Computed values

1. RaMo6O12 (space group I4/m): HSE06 computed band-gap energy 1.5 eV
2. Ba1 Mg4 N4 Sr1 (space group P-3m1, No. 164): HSE06 computed band-gap energy 1.9 eV
3. Ce1 Ir3 Sn2 (space group P6mm, No. 183): r²SCAN computed band-gap energy 0.0 eV
4. lithium titanyl arsenate (space group Pnma, No. 62): HSE06 computed band-gap energy 5.2 eV
5. Y2Zn4ThO4S5 (space group P-4m2): DD-r²SCANH with spin-orbit coupling computed band-gap energy 4.1 eV
6. AgGaS2 (space group Pna21): HSE06 computed band-gap energy 2.4 eV; vs observed: AgGaS2 (Pna21): band gap = 2.7 eV (nanostructure, 295 K, optical absorption)
7. As1 Ge2 S2 Se1 Zr3 (space group P-4m2, No. 115): r²SCAN computed band-gap energy 0.0 eV
8. O14 P5 Sc1 (space group Pnma, No. 62): HSE06 computed band-gap energy 6.6 eV
9. Mo1 Nb1 O4 (space group P-1, No. 2): r²SCAN computed band-gap energy 0.8 eV
10. C1 Sb3 Zr5 (space group P63/mcm, No. 193): r²SCAN computed band-gap energy 0.0 eV
11. Ba3 Cl1 Ga1 Te4 (space group I4/mcm, No. 140): HSE06 computed band-gap energy 2.1 eV
12. Cs8HfMo6O24 (space group C2/m): HSE06 computed band-gap energy 5.6 eV
13. Ca1 Sn4 Te5 (space group C2/m, No. 12): HSE06 computed band-gap energy 0.8 eV
14. Er1 S3 Tl1 Zn1 (space group Cmcm, No. 63): an optimally tuned hybrid (remark: 4f levels left out) computed band-gap energy 3.5 eV
15. SrF2 (space group Pnma): HSE06 computed band-gap energy 9.4 eV
16. Al12C3N8 (space group R3m): HSE06 computed band-gap energy 0.9 eV